Computed values

tolbachite (cupric chloride) was studied in r²SCAN+D3(BJ), where its V/N equals 21.1 Å³/atom. Experiment gives it a volume of 21.92 Å³/atom (diffraction).
A neutral O interstitial defect (Oᵢ) in BaGa (No. 166) (28-atom cell) was studied in DFT (LDA), where its maximum local spin moment equals 0.000 μB.
the rock salt lead polonide(001) surface (6.6 Å film) was studied in DFT-HSE06, where its calculated VBM–CBM gap equals 1.27 eV.
Within r²SCAN+SOC, the Ca₅Pd₄Ag(101) surface (No. 123) (6.9 Å film) (remark: doubtful) is found to have a near-Fermi-level density of states (DOS, window half-width ≈ 0.2 eV) of 0.403 states/eV per atom.
HgGa₄Sb₄Te (No. 160) was studied in DFT (LDA) (remark: doubtful: it includes the strain energy of another functional's geometry), where its formation energy from the elements equals -0.14 eV per atom.
Within PET-OMat-S (machine-learned potential), In₅GeSeS₃ (No. 8) is found to have a V/N of 23.8 Å³/atom.
Ca₄Bi₄O₈IBrCl₂ (No. 8) was studied in MACE-MPA-0 (machine-learned potential) (remark: doubtful: the cell and its end members may not have kept one structure), where its energy of mixing ΔE_mix (reference states: Ca₄Bi₄O₈IBr₃ and Ca₄Bi₄O₈ICl₃, both in space group Cm) equals 1.308 meV per atom.
A neutral Zn-site vacancy (VZn) in Pd₂ZnIn (No. 123) (32-atom cell) was studied in DFT-HSE06, where its near-Fermi-level density of states (DOS, window half-width ≈ 0.4 eV) equals 0.310 states/eV per atom.
Within M06-SX, a Cl-on-F substitution (ClF) in cubic scandium trifluoride (1 in 24) is found to have a calculated max. energy gap near EF of 7.572 eV and a calculated ε(lowest unoccupied) − ε(highest occupied) of 7.572 eV.
Within DFT-PBEsol, a neutral native Zr interstitial (Zrᵢ) in Y₂ZrP₃ (No. 139) (30-atom cell, from the pure elements) is found to have a formation energy E_f of 3.51 eV.
Within mBEEF, Sc substituting for Zr in ZrTa3C4 (Pmmm) (1 in 4) (remark: doubtful: it includes the strain energy of another functional's geometry) is found to have a substitution energy E_sub of -0.09 eV.
The (101) surface of RhNi2Zn3 (P4/mmm) (11.0 Å film) was studied in DFT-PBEsol, where its calculated VBM–CBM gap equals 0.00 eV.